Calculations on Mn3CoNi12 [P4/mmm] with r²SCAN yield a net moment of 1.30 μB/atom.
Calculations on CoPt2Cu3 [Pmmm] (+0.5% equibiaxial strain in (001)) with r²SCAN yield a net moment of 0.43 μB/atom.
With r²SCAN, we obtain for FeCuSi [P63/mmc] (remark: not the ground state) a net moment of 0.69 μB/atom.
Calculations on SnVF5 [Immm] (AFM, alternating (110) planes) with HSE06 yield a net moment of 0.00 μB/atom.
Calculations on MnCo2Al3 [I4/mmm] with revTPSS yield a net moment of 0.27 μB/atom.
With r²SCAN, we obtain for TiCo6Si5 [Cmmm] (at p = 1.5 GPa) a net moment of 0.50 μB/atom.
With PBE+U, we obtain for CaNi2O4 [P2/c] a net moment of 0.29 μB/atom.
With PBEsol, we obtain for MnPtCuAl [F-43m] (collinear uudd ordering) a net moment of 0.00 μB/atom.
Calculations on V5Ru4Co [P4/mmm] (-2.25% equibiaxial strain in (001)) with r²SCAN yield a net moment of 0.52 μB/atom.
With PBEsol, we obtain for NiTaF6 [P4/mmm] (P4/mmm ordering, 67% unlike pairs) a net moment of 0.20 μB/atom.
Calculations on Fe2PtAl3 [P4/mmm] (uniaxial strain ∥ [100]: -2%) with r²SCAN+rVV10 yield a net moment of 0.10 μB/atom.
With HSE06, we obtain for La3NdTe4Cl4 [P-1] a net moment of 0.25 μB/atom.
Calculations on MnS2 [P-3m1] with MVS yield a net moment of 1.00 μB/atom.
With r²SCAN, we obtain for BaCoO2 [Cmme] (+1.5% equibiaxial strain in (010)) a net moment of 0.00 μB/atom.
Calculations on Ru6Cu2IrCo6 [Cm] (uniaxial strain ∥ [001]: -0.8%) with r²SCAN (remark: not the ground state; doubtful: two programs disagree under PBEsol) yield a net moment of 1.12 μB/atom.
With r²SCAN, we obtain for Zn3PrBi2 [P-3m1] ((0001) biaxial strain, ε_∥ = +3.6%, ε_⊥ = 0) a net moment of 0.42 μB/atom.
Calculations on Ni2SiO4 spinel ([111] axis strained by -1.5%, remaining dimensions unchanged) with MVS yield a net moment of 0.57 μB/atom.
Calculations on Fe6Co2MnNi [P4mm] (P4mm ordering, 14% unlike pairs) with PBEsol yield a net moment of 2.01 μB/atom.
Calculations on Ni5Ag3 [Fmmm] ([100] axis strained by -3.6%, remaining dimensions unchanged) with r²SCAN yield a net moment of 0.36 μB/atom.
With MS1, we obtain for Cs2CoF5 [P4/mmm] a net moment of 0.00 μB/atom.
Calculations on FeCo4In5 [P4/mmm] with optPBE-vdW yield a net moment of 0.30 μB/atom.
Calculations on Nd2MnReGe2 [P-4m2] with PBEsol yield a net moment of 1.67 μB/atom.
With PBEsol+SOC, we obtain for SrRuTeO6 [P312] a net moment of 0.22 μB/atom.
Calculations on LaCo [P63/mmc] (+1% equibiaxial strain in (0001)) with HLE17 (remark: doubtful) yield a net moment of 0.11 μB/atom.
With r²SCAN+SOC, we obtain for TiTaFeIr [F-43m] a net moment of 0.41 μB/atom.
With HSE06, we obtain for MnRu4Si3 [I4/mmm] (fixed MnRu4Ge3 cell) a net moment of 0.00 μB/atom.
With PBEsol, we obtain for Y2TiCoSi2 [P-4m2] a net moment of 0.15 μB/atom.
Calculations on TaCo2Al [Fm-3m] with PBEsol (remark: doubtful: the smearing may have much effect on the result) yield a net moment of 0.49 μB/atom. In experiments on TaCo2Al (Fm-3m), the saturation moment per atom is 0.375 μB.
With PBEsol, we obtain for NiTiO3 [R3] (remark: doubtful: the cell isn't fully relaxed) a net moment of 0.40 μB/atom. In experiments on NiTiO3 (R-3), the saturation moment per atom is 0.446 μB (in a saturating field, 1.5 K, pulsed-field magnetisation).
With PBEsol, we obtain for IrAl2BiO8 [Cmmm] a net moment of 0.08 μB/atom.
Calculations on NaOsBr6 [R-3m] (at p = 1 GPa) with LDA yield a net moment of 0.22 μB/atom.
With optPBE-vdW, we obtain for VSn4 [I-42m] a net moment of 0.00 μB/atom.